DFT results

Crystal, Symmetry, Case, expt., Method, Remark, Result
CuBiO2(010) slab, C2/m, 3.6 Å thin film, -, r²SCAN, -, calculated bandgap energy 1.94 eV
SnGe4C, Cm, "point defect In_Ge (next to 1 C), 6.25% In doping", -, r²SCAN, -, density of states within about 0.4 eV of the Fermi energy 0.122 states/eV per atom
YMn6Ge6, P6/mmm, -, -, PBEsol+DMFT, -, max. long-lived d moment (PM state) 1.951 Bohr magnetons; instantaneous d-shell moment (maximum over sites) 2.648 Bohr magnetons
Ga2BAs2Sb(100) slab, Imm2, 7.8 Å thin film, -, HSEsol+SOC, -, calculated direct band gap 1.140 eV
CuP2, P21/c, "neutral P interstitial, 24-atom cell, Cu-rich", -, GGA-PBEsol, -, defect formation energy 2.87 eV
Ga5Al2P4Sb3, Cm, "point defect V_P (q = 0) (site 4 of 4), 42-atom supercell, referenced to the pure elements", -, PET-OMat-S (machine-learned potential), -, defect formation energy 2.69 eV
Y3Pd3Ag2, P63/mcm, "(10-11) surface, 11.0 Å film", -, HSE, doubtful: it includes the strain energy of another functional's geometry, surface energy σ 1.20 J m-2
La2CrO6(001) slab, C2/c, 16.0 Å thin film, "bulk La2CrO6 (C2/c): band gap 2.39 eV (powder, diffuse reflectance absorption edge)", optB88-vdW, -, calculated direct band gap 2.128 eV
SmRhO3, Pnma, "(100) surface, 5.7 Å film", -, GGA-PBEsol, -, work function 4.34 eV
ScZr2Zn6, -, "(10-10) film, about 13 Å thick ({11-20} on the underlying hexagonal axes), with Li for the outermost Zn", -, DFT-LDA, -, work function 3.52 eV
CaZr3N4, P6_3/mmc, -, -, r²SCAN, -, density of states within about 0.4 eV of the Fermi energy 0.250 states/eV per atom
TiNbZn4, F-43m, "point defect Cu_Zn, on 1 of 16 sublattice sites", -, r²SCAN, "doubtful: the cells may be in different spin or electronic states, so their differences needn't come from the stated change", density of states within about 0.4 eV of the Fermi energy 0.609 states/eV per atom
GaS2, P-1, "two-dimensional crystal, 3-layer slab", -, HSE06+D3, -, calculated bandgap energy 2.20 eV
Ti2Ta, P6/mmm, -, -, MGGAC, -, density of states within about 0.2 eV of the Fermi energy 1.165 states/eV per atom; average Fermi velocity 2.956 10⁵ m/s
TiAl5, C2/m, -, -, GGA-PBEsol, -, volume 16.1 Å3/atom
Ga2Al2NP3(010) slab, Cm, 3.7 Å thin film, -, HSE, -, surface energy σ 0.60 J m-2